Calculated properties

La2PbI2 [R-3m] (+1% biaxial strain in the (001) plane) was studied in HLE17, where its calculated band gap equals 0.6 eV.
Cu2ZnSnS4 [Ama2] was studied in SCAN+rVV10 (remark: doubtful: the gap is so narrow that the bands may be crossed or inverted), where its calculated band gap equals 0.1 eV.
Within r²SCAN, reidite (ZrSiO₄) (at 4 GPa) is found to have a median energy of the optical transitions of 10.03 eV.
Within GGA-PBEsol, Mg₃BN₃ [P4/mmm, No. 123] is found to have a calculated smallest direct gap of 0.370 eV.
ZrTiSi [Pnma, No. 62] was studied in r²SCAN, where its density of states within about 0.4 eV of the Fermi level equals 0.874 states/eV per atom.
Within GGA-PBEsol, TiNi₄In₃ [I4/mmm, No. 139] is found to have an energy of formation of -0.3 eV per atom.
Ca₃ScNSb₂ [Immm, No. 71] was studied in HSE06, where its calculated smallest direct gap equals 0.823 eV.
Na2LiAg3C6 [R32] was studied in BEEF-vdW, where its onset of strong absorption (10 per μm) equals 3.232 eV, its reflectance at 589 nm equals 12.21 %, its refractive index at 589 nm equals 2.074, its extinction coefficient at 589 nm equals 0.000, its refractive index at 193 nm equals 1.549 and its extinction coefficient at 193 nm equals 0.801.
Within r²SCAN, Sc₉Al₃O₂ [P-3m1, No. 164] (remark: doubtful: the average over energy may be far from the value at the Fermi level itself, and can even change the other way) is found to have a density of states within about 0.4 eV of the Fermi level of 0.850 states/eV per atom.
Within BEEF-vdW, Hf₄Mn [Ibam, No. 72] is found to have a density of states within about 0.2 eV of the Fermi level of 1.127 states/eV per atom, a spin polarisation near the Fermi level of -9.34 % and a largest spin moment on one atom of 0.849 μB.
Within LDA, ZrV₃S₅Te₃ [P3m1, No. 156] is found to have a calculated band gap of 0.0 eV.
Within LDA, NbMoCo₈Al₂ [P3m1, No. 156] is found to have a net moment of 0.1 μB per atom.
Within GGA-PBEsol, Cs₂HgS₂ [C2/m, No. 12] is found to have a density of 4.621 g/cm³, a mean distance to the nearest neighbour of 2.809 Å, a lattice constant a of 15.39 Å, a lattice constant b of 5.493 Å, a lattice constant c of 4.511 Å and a β of the conventional cell of 90.43 °.
Zr₄NO [Pmmm, No. 47] was studied in GGA-PBEsol, where its volume equals 16 Å³ per atom.
Within GFN1-xTB (tight binding), ordered Sn₀.₅Si₆.₅Pb [P-42m, No. 111] (+1.2% isotropic strain within the (001) plane) is found to have a volume of 25 Å³ per atom.
Ca2Ag8BiSb [P-4m2] was studied in SG4 (remark: doubtful: it includes the strain energy of another functional's geometry), where its energy of formation equals -0.2 eV per atom.
AgCuS₆ [C2/m, No. 12] was studied in HSE06, where its calculated band gap equals 0.0 eV.
Within SevenNet-l3i5 (machine-learned potential), ordered Mo₀.₅W₀.₅Si₂ [P4/nmm, No. 129] (+1% isotropic strain within the (001) plane) is found to have a volume of 14 Å³ per atom.
ordered Sr₀.₅Ca₀.₅Se₂ [P4/nbm, No. 125] was studied in HSE12s, where its onset of strong absorption (10 per μm) equals 2.994 eV, its reflectance at 589 nm equals 21.52 %, its refractive index at 589 nm equals 2.730, its extinction coefficient at 589 nm equals 0.000, its refractive index at 193 nm equals 2.028 and its extinction coefficient at 193 nm equals 1.415.
As measured, S8O (Pca21) at ambient pressure has a volume of 23.66 Å³/atom (diffraction). S₈O [Pca2₁, No. 29] (at 4 GPa) was studied in r²SCAN+D3(BJ), where its volume equals 19 Å³ per atom.
Within r²SCAN, Rh₃NiAl₆ [Amm2, No. 38] (at 8 GPa) is found to have a density of states within about 0.2 eV of the Fermi level of 0.419 states/eV per atom.
Within SevenNet-l3i5 (machine-learned potential), CuAlF₆ [P3, No. 143] is found to have an energy of formation of -2.5 eV per atom.
Ni₅Au₃In₄ [P3m1, No. 156] was studied in GGA-PBEsol, where its energy of formation equals 0.0 eV per atom.
MgLi₂SnS₄ [I-42m, No. 121] was studied in r²SCAN-L, where its volume equals 22 Å³ per atom.
Within r²SCAN, Mn4Fe2AlGa [Pmmm] (remark: doubtful: the average over energy may be far from the value at the Fermi level itself, and can even change the other way) is found to have a density of states within about 0.2 eV of the Fermi level of 0.565 states/eV per atom.
Within r²SCAN, ordered Ga₀.₅Al₁.₅NP [P3m1, No. 156] (+0.75% isotropic strain within the (11-20) plane) is found to have a strain normal to the (11-20) plane of -0.484 %.
Within r²SCAN, YFeIn [C2/m, No. 12] (at 6 GPa) is found to have a net moment of 0.4 μB per atom.
Within GAM, LiGeBiSe₃ [P3m1, No. 156] is found to have an energy of formation of -0.4 eV per atom.
Within rev-vdW-DF2, AlAsSe [P2₁/m, No. 11] is found to have a mean electron mass of 0.28 electron masses.
Within LDA, Ba₂SrRu₃O₉ [R-3m, No. 166] is found to have a density of states within about 0.4 eV of the Fermi level of 0.596 states/eV per atom.
Within MACE-MPA-0 (machine-learned potential), Au₂CdGeS₃Te [Cm, No. 8] is found to have a bulk modulus of 20 GPa.
Within GGA-PBEsol, Lu₄Sn₃PbO₁₄ [R-3m, No. 166] is found to have a volume of 13 Å³ per atom.